Simulation summary

RbK2Cr8O17 in Cm by r²SCAN → maximum spin magnetic moment on a single atom 2.620 μB
Hf1 O6 Sn1 Sr2 in Fm-3m, pressure: 6 GPa by GGA-PBE → cell volume per atom 13.5 Å³/atom
Ba1 O2 Pb1 in P4/mmm by MACE-MPA-0 (machine-learned potential) → wavenumber of the lowest-lying optical phonon at the Brillouin zone centre (negative if imaginary) -260.6 1/cm
FeSe in P63/mmc by GGA-PBE → net magnetization 1.04 Bohr magnetons per atom
w-InN by HSE06 → computed band-gap energy 0.38 eV [measured: band gap = 0.7 eV (photoluminescence)]
Cu1 La1 O1 Se1 in P4/nmm, +2% biaxial strain parallel to (001) by r²SCANh → computed E_g (direct) 2.603 eV [measured: unstrained Cu1 La1 O1 Se1 (P4/nmm): band gap = 2.8 eV (powder, diffuse reflectance absorption edge)]
InGa4AlN6 in Cm by GGA-PBE → conduction-band effective mass 0.15 mₑ
Al2PSb in P-4m2 by GGA-PBEsol → compression modulus 67 GPa
alpha-Co in P6_3/mmc by r²SCAN → net magnetization 1.71 Bohr magnetons per atom [measured: saturation moment per atom = 1.7 μB (hcp)]
In4SiO8 in C2/m, at 1.5 GPa by r²SCAN → conduction-band effective mass 0.25 mₑ
O1 Sn1, ultrathin sheet by rSCAN → electron affinity χ 2.48 eV
Sb2FeAlO6 in C2/m by PET-OMat-S (machine-learned potential) → cell volume per atom 12.1 Å³/atom
rock-salt ZnS in Fm-3m by GGA-PBEsol → density 5.111 g/cc, mean nearest-neighbor separation 2.511 Å, lattice constant a 5.022 Å, mean distance d_avg of the 6 nearest atoms from the Zn site 2.511 Å [measured: ZnS (phase not stated): density = 4.09 g/cm³ (300 K)]
Au1 Co1 Nb1 Y1 in Amm2, +1.5% strain along [001], no Poisson relaxation by r²SCAN → density of states within about 0.2 eV of the Fermi energy 0.460 states/eV per atom, mean carrier speed at the Fermi energy 3.833 10⁵ m/s, elastic strain energy 1.411 meV/atom, uniaxial stress σ (positive in tension) 1.863 GPa
B1 N2 Sc1 in Pmm2, lattice parameters set to AlBN2 values by rev-vdW-DF2 → density of states within about 0.2 eV of the Fermi energy 0.180 states/eV per atom
ordered WS0.5Se1.5 in P3m1, -0.75% uniaxial strain parallel to [1-100] by r²SCAN+D3(BJ) → cell volume per atom 19.7 Å³/atom